* Mn1 Sn1 Zn1 (P4/nmm): TM (remark: not the ground state; doubtful: it includes the strain energy of another functional's geometry) formation enthalpy 0.0 eV per atom
* cinnabar (HgS) (P3221), +1.5% shear strain between [0001] and [1-100]: HSE06+D3 (remark: without LO-TO splitting) highest phonon wavenumber at q = 0 (without LO–TO splitting) 359 1/cm; vs expt.: unstrained HgS (cinnabar, P3121): highest zone-centre phonon = 347.6 cm⁻¹ (powder, Raman spectroscopy)
* zinc germanium phosphide (I-42d), on the lattice of ZnGeAs2: HSE06 lowest optical phonon frequency at Γ (imaginary shown as negative) 100.8 1/cm
* TiTe2 (R3m): MS0 DOS within ~0.2 eV of E<sub>F</sub> 0.400 states/eV per atom, mean carrier speed at the Fermi energy 2.343 10⁵ m/s
* rhombohedral perovskite potassium niobate, +1.6% biaxial strain in the (11-20) plane: PBEsol mean atomic volume 13 Å^3/atom; vs expt.: unstrained KNbO3 (P4mm): volume = 12.98 Å³/atom (diffraction)
* ThCr2Si2-type SrCo<sub>2</sub>Si<sub>2</sub> (I4/mmm), +0.5% biaxial strain in the (001) plane: PBEsol lowest optical phonon frequency at Γ (imaginary shown as negative) 161.9 1/cm
* ordered Zn<sub>0.25</sub>Cd<sub>0.75</sub>O<sub>2</sub> (R-3): PBEsol (remark: doubtful) m<sub>e</sub>* 1.45 m_e
* As1 Sb1 Se2 Te1 (Cm): r²SCAN+rVV10 formation enthalpy -0.1 eV per atom